First-principles data

| Crystal | Symmetry | System | experimental value | Functional | Result |
|---|---|---|---|---|---|
| B27 FeB | - | +1% biaxial strain in the (001) plane | FeB (Pnma): a = 5.51, b = 2.95, c = 4.06 Å (powder, room-temperature XRD, on the paper's own axes); unstrained FeB (Pnma): density = 6.75 g/cm³ | DFT-PBE | unit cell dimension a 5.467 Å; unit cell dimension b 2.975 Å; c-axis length 3.965 Å; ρ 6.865 g/cm3; nearest-neighbor distance averaged over all atoms 1.965 Å; minimum first-shell distance around B 1.800 Å |
| Zr3Si3N8 | No. 166 | +0.5% uniaxial strain along [11-20] | - | DFT-PBEsol | unit cell dimension a 5.876 Å; c-axis length 15.19 Å; ρ 5.135 g/cm3; nearest-neighbor distance averaged over all atoms 1.968 Å; minimum first-shell distance around Zr 2.016 Å; maximum distance from Zr to its first-shell neighbors 2.187 Å |
| Sn8AuPd | No. 21 | -0.8% uniaxial strain along [010] | - | DFT-PBEsol | unit cell dimension a 6.531 Å; unit cell dimension b 11.49 Å; c-axis length 6.440 Å; ρ 8.614 g/cm3; nearest-neighbor distance averaged over all atoms 2.795 Å; minimum first-shell distance around Pd 2.788 Å |
| NbSe2 | - | sheet | - | DFT-PBEsol | unit cell dimension a 3.418 Å; nearest-neighbor distance averaged over all atoms 2.585 Å; thickness t measured between outermost atomic centres 3.341 Å; minimum first-shell distance around Nb 2.585 Å; maximum distance from Nb to its first-shell neighbors 2.585 Å |